First-principles data

[r2SCAN+U] monoclinic LiCo2O4 in C2/c: magnetic moment = 0.00 μB/atom
[AFQMC on cohesion (against r2SCAN)] tetragonal InSbS4 in I-4: correction by AFQMC to the cohesive energy = 0.10 eV per atom
[the RPA on the volume (on r2SCAN's orbitals)] high-temperature clinoenstatite (MgSiO3) in C2/c: volume by the RPA = 10.79 Å³ per atom [experiment: MgSiO3 (Pbca): volume = 10.42 Å³/atom (diffraction)]
[r2SCAN+U] triclinic V7O13 in P1: density = 4.65 g/cm³, energy above competing phases = 3 meV/atom
[r²SCAN] Pd3S8 in R-3, (21-31) surface: surface energy = 0.39 J/m2
[r²SCAN] orthorhombic TiTa2B4 in Immm: volume = 10.1 Å³/atom
[HSE06] tetragonal SrLa2Se4 in I-42d: formation energy = -2.29 eV/atom
[r2SCAN+U] Sr2Pb2CuFeO6 in Pnc2: formation energy = -1.94 eV/atom